- indium(II) telluride (InTe) in No. 12, -4.5% biaxial strain parallel to (001): PBE+D3(BJ) volume 31.1 Å³/atom [observed: unstrained InTe (Fm-3m): volume 29.22 Å³/atom (diffraction)]
- PbZrO2Se in P4/mmm: MACE-MPA-0 (machine-learned potential) G_H 45.28 GPa, Hill Young's modulus E_H 118.2 GPa, C11 244.1 GPa, C12 93.84 GPa, C13 35.19 GPa, C33 143.8 GPa
- Cu8LaMg2Ni in No. 194: PBE maximum spin magnetic moment on a single atom 0.000 Bohr magnetons
- MoW7 in No. 115: PBE volume 16.3 Å³/atom
- Ge2LaO8Ta in No. 119: SevenNet-l3i5 (machine-learned potential) enthalpy of formation -2.28 eV/atom
- Pb3S2Se in No. 164: PBE volume 28.0 Å³/atom
- elemental silver (Ag) in No. 225: AM05 electronic DOS g(E_F) 0.261 states/eV per atom, average v_F 14.54 10⁵ m/s, C11 130.3 GPa, C12 100.4 GPa [observed: C11 122 GPa (fcc), C12 89.7 GPa (single crystal, 293 K, isothermal)]
- AlCuRu in No. 216: PET-OMat-S (machine-learned potential) G_H 10.19 GPa, Hill Young's modulus E_H 29.89 GPa, C11 157.5 GPa, C12 144.9 GPa, C44 14.06 GPa, VRH Poisson's ratio 0.467